{"formula": "columbite-type SnO2", "xc": "DFT-PBE", "V/N [Å3/atom]": 12.2, "observed": "SnO2 (P42/mnm): volume = 11.92 Å³/atom (diffraction)"}
{"formula": "CuSnO2", "sg": "Pmm2", "xc": "rev-vdW-DF2", "ρ [g/cm^3]": 5.517, "⟨d_NN⟩ [angstrom]": 2.023, "cell length a [angstrom]": 5.417, "b [angstrom]": 5.451, "lattice constant c [angstrom]": 8.735, "mean distance between the copper site and the 4 closest atoms [angstrom]": 1.949}